When Cs2Na3CoO4 (Ibam) is calculated with DFT (r2SCAN), the total magnetic moment per atom is 0.00 μ_B/atom. We ran DFT (r2SCAN) on Br2Li4Se2Sr (#123) and found that its mean atomic volume is 25.7 Å^3/atom. We ran DFT (PBEsol) on ordered GaP0.75As0.25 (#38) and found that its bulk elastic modulus is 81 GPa. When CaGe2Si2Zr (#44) is calculated with DFT (PBE), the mean atomic volume is 20.4 Å^3/atom. We ran DFT (r2SCAN) on a sheet of NiSBr and found that its vacuum work function is 5.35 eV. We ran DFT (PBE) on K2ClBr (P4/mmm) and found that its mean atomic volume is 30.6 Å^3/atom. We ran DFT (PBEsol) on FeLaO6Ti2 (#121) (using the LaFeSc2O6 cell parameters) and found that its electronic density of states near the Fermi level (within about 0.2 eV) is 0.545 states/eV per atom, its spin polarization near the Fermi level is -64.05 % and its maximum local spin moment is 3.389 Bohr magnetons. We ran DFT (r2SCAN) on niobium phosphide (#109) and found that its lattice parameter a is 3.336 angstrom, its c lattice constant is 11.45 angstrom, its ρ is 6.457 g cm⁻³, its mean nearest-neighbour (NN) spacing is 2.537 angstrom, its minimum first-shell coordination distance d_min of Nb is 2.537 angstrom and its longest Nb–neighbour distance in the first coordination sphere is 2.543 angstrom. When it is measured, a = 3.334, c = 11.378 Å (β, NbAs type) and the density is 6.54 g/cm³ (tetragonal, theoretical density). We ran HSE06@PBE on monoclinic tungsten trioxide (#14) (biaxially strained by -1% in the (001) plane) and found that its computed bandgap is 3.01 eV. In experiments on unstrained WO3 (P21/c), the band gap is 2.6 eV (bulk). We ran DFT (PBE) on cubic perovskite rubidium cadmium fluoride and found that its computed bandgap is 3.09 eV. When ordered Sc0.5Ga0.5N (#33) is calculated with DFT-LDA (remark: doubtful), the harmonic average of the effective mass of holes over crystal directions is 3.422 m_e. When a freestanding sheet of ordered W0.5Mo0.5Te2 is calculated with PBE+U, the electron affinity χ is 3.84 eV. When β-Fe2O5P (#141) (pressure: 10 GPa) is calculated with DFT (r2SCAN), the mean atomic volume is 10.6 Å^3/atom. As measured, Fe2O5P (I41/amd) at ambient pressure has a volume of 11.08 Å³/atom (293 K, diffraction). We ran MEAM (force field) on PdNi6 (Immm) and found that its bulk elastic modulus is 187 GPa. When CuPt-ordered In0.5Ga0.5P (#160) is calculated with MACE-MPA-0+D3(BJ) (machine-learned potential), the lowest ω_opt(Γ) (< 0 if imaginary) is 65.68 cm⁻¹. When a sheet of InGaS2 (on the lattice of InGaSe2) is calculated with MS2, the computed bandgap is 1.58 eV. We ran DFT (PBEsol) on RuRh (P3m1) and found that its ρ is 12.62 g cm⁻³, its mean nearest-neighbour (NN) spacing is 2.623 angstrom, its lattice parameter a is 2.691 angstrom, its c lattice constant is 17.12 angstrom and its ⟨dNN⟩ (Rh site, 12-fold coordination) is 2.676 angstrom. We ran SevenNet-l3i5 (machine-learned potential) on GaLa2O6Ti (#148) and found that its E_f is -2.94 eV atom⁻¹. We ran DFT (PBEsol) on bct tin (#139) and found that its elastic constant C13 is 53.51 GPa, its elastic constant C33 is 74.05 GPa, its elastic constant C44 is 15.05 GPa, its νH is 0.394, its isotropic aggregate VP is 3.104 km/s and its speed of sound (shear waves, polycrystal) is 1.297 km/s. When Sn (I41/amd) is measured, the longitudinal speed of sound is 3320 m/s (298 K, rolled) and the transverse speed of sound is 1.67 km/s (293 K, isotropic solid). When Sn (beta (white tin), I41/amd) is measured, the Poisson's ratio is 0.33. We ran DFT (PBE) on ordered Mg0.75Hg0.25 (#221) (using the Mg3In cell parameters) (remark: doubtful) and found that its average Fermi velocity is 10.08 10⁵ m/s. When Mg4O7Zn3 (#160) is calculated with DFT (PBEsol), the computed bandgap is 2.29 eV. When hcp gold (#194) is calculated with optB88-vdW (remark: doubtful), the electronic density of states near the Fermi level (within about 0.2 eV) is 0.298 states/eV per atom and the E − E_fcc is 7.97 meV/atom. We ran DFT-LDA on marcasite-type nickel diantimonide (biaxially strained by -1% in the (010) plane) and found that its electronic density of states near the Fermi level (within about 0.2 eV) is 0.406 states/eV per atom, its strain energy is 2.734 meV/atom and its mean biaxial stress (tension positive) is -2.177 GPa. When ordered Sc0.8Al0.2N (#166) (+3% (0001) biaxial strain, out-of-plane dimension fixed) is calculated with DFT-LDA, the strain energy is 31.43 meV/atom and the mean biaxial stress (tension positive) is 15.30 GPa.